First-principles data

When the (11-20) surface of MgHgS2 [R3m] (4.1 Å film) is calculated with revPBE, the electron affinity is 3.38 eV. We ran HSE06@PBE on the (0001) surface of InGaO3 [R-3] (4.7 Å film) and found that its electron affinity is 3.67 eV. We ran HSE06@PBE on Cd3Be2S5 [Cm] and found that its calculated widest gap near the Fermi level is 2.540 eV and its calculated gap between filled and empty levels is 2.540 eV. When Al substituting for Si in GeSiN2O [Cm] (25% Al) is calculated with PBE+D3(BJ), the net spin moment of the cell is 0.971 μB and the largest spin moment on one atom is 0.184 μB. When the (100) surface of TiTaSi2 [Immm] (3.6 Å film) is calculated with PW91, the calculated band gap is 0.00 eV. We ran revPBE+D3(BJ) on a sheet of H2ZnO2 [P-3m1] (2 layers) and found that its ionization potential is 3.53 eV. We ran PBE on ordered IrPdGe₀.₅Si₀.₅(112̄0) [P3m1] (thickness t = 8.2 Å) and found that its mean distance to the nearest neighbour is 2.445 Å, its distance between the film's outermost nuclei is 6.738 Å and its shortest distance between two atoms is 2.347 Å. When TiVWMoS₈ [Pmm2] is calculated with vdW-DF-cx, the calculated band gap is 0.00 eV. We ran optB88-vdW on Ta₄NbVN₆ [P6̄] (remark: doubtful: it includes the strain energy of another functional's geometry) and found that its formation energy is -1.41 eV/atom. When Nb₃V(100) [Pmma] (thickness t = 6.4 Å) is calculated with PBE (remark: doubtful: it includes the strain energy of another functional's geometry), the surface energy is 2.46 J/m2. We ran r2SCAN on a Si_{Al} center (site 4 of 5) in GaAl₅As₆ [P3m1] (20% Si doping) and found that its calculated gap between filled and empty levels is 0.000 eV. We ran r2SCAN+rVV10 on the (11-20) surface of Hg4CdSeTe4 [R3m] (4.6 Å film) (remark: doubtful: it includes the strain energy of another functional's geometry) and found that its surface energy is 0.23 J/m2. We ran r2SCAN on In₃PAsSb(100) [Imm2] (thickness t = 6.5 Å) and found that its ionization potential is 4.87 eV. When a (100)-oriented film of ordered Ga₀.₄Al₀.₆As (film thickness ~8 Å, {110}-oriented with respect to the parent cubic axes) is calculated with PBE0@PBE, the calculated band gap is 2.44 eV. We ran PBE on a 2D sheet of ZrSnTe₄ [P2/m] (number of layers: 1) (remark: doubtful: the k-mesh, or the interpolation on it, may be too coarse) and found that its density of states within about 0.2 eV of the Fermi level is 0.322 states/eV per atom. When MnFeNi [P3m1] is calculated with r2SCAN, the density of states within about 0.2 eV of the Fermi level is 1.198 states/eV per atom and the mean Fermi velocity is 2.916 10⁵ m/s. When the (010) surface of IrTe2 [C2/m] (8.0 Å film) is calculated with PBE, the work function is 4.75 eV. When IrTe2 (P-3m1) is measured, the work function is 5.3 eV (single crystal, (001) face, 298 K, photoemission secondary-electron edge). We ran PBEsol on the (010) surface of Fe2Ni [Immm] (6.8 Å film) and found that its work function is 4.57 eV. We ran LDA (VWN) on Ag [C2/m] and found that its density of states within about 0.4 eV of the Fermi level is 0.275 states/eV per atom. When a sheet of Sn2S3Se [Cm] (1 layer) is calculated with PBEsol+D3(BJ) (remark: doubtful), the electron affinity is 5.23 eV. We ran HSE06@PBE on a (001) slab of thenardite (Na₂SO₄) (thickness t = 12.5 Å) and found that its calculated band gap is 6.46 eV. We ran r2SCAN+rVV10 on TiMo₃Te₈ [Pm] and found that its density of states within about 0.4 eV of the Fermi level is 0.401 states/eV per atom. When a P_{S} center (next to 3 Mo) in SnMoS₄ [P6̄m2] (on 1 of 16 sublattice sites) is calculated with vdW-DF2 (remark: doubtful), the net spin moment of the cell is 0.082 μB and the largest spin moment on one atom is 0.026 μB. When a 2D sheet of orthorhombic GeS [Pnma] (layer count 2) is calculated with GLLB-SC, the calculated band gap is 2.45 eV. Experimentally, GeS (Pnma) has a band gap of 1.6 eV (nanostructure, 60 layers, absorption edge). We ran PBE on a (111) film of CoSi2 (about 12 Å thick, with Cu for the outermost Si) and found that its work function is 4.45 eV. When beta-Sn(110) (thickness t = 6.2 Å) is calculated with PBE, the density of states within about 0.2 eV of the Fermi level is 0.943 states/eV per atom. We ran MACE-MPA-0 (machine-learned potential) on NbAsBr [Cm] (remark: doubtful: it relaxed to a cell whose proportions differ from the given one's by over 8%) and found that its formation energy is -0.47 eV/atom. We ran PBEsol on a (101̄0)-oriented film of PtSn (~7 Å thick, outermost Sn replaced by In) and found that its work function is 4.03 eV. We ran PBE on Ti₂CN(101̄0) [R3̄m] (thickness t = 3.5 Å) and found that its work function is 3.19 eV. When a neutral O interstitial in CaF2 [Pnma] (24-atom cell) is calculated with PBEsol, the calculated widest gap near the Fermi level is 3.939 eV and the calculated gap between filled and empty levels is 3.939 eV. As measured, undoped CaF2 (Fm-3m) has a band gap of 12.2 eV. When a C_{N} center (site 2 of 8) in GeSi₂N₄ [Pm] (on 1 of 16 sublattice sites) is calculated with PBEsol, the net spin moment of the cell is 1 μB and the largest spin moment on one atom is 0.229 μB. When B2 FeCo(110) (thickness t = 8.0 Å) is calculated with LDA, the work function is 4.57 eV.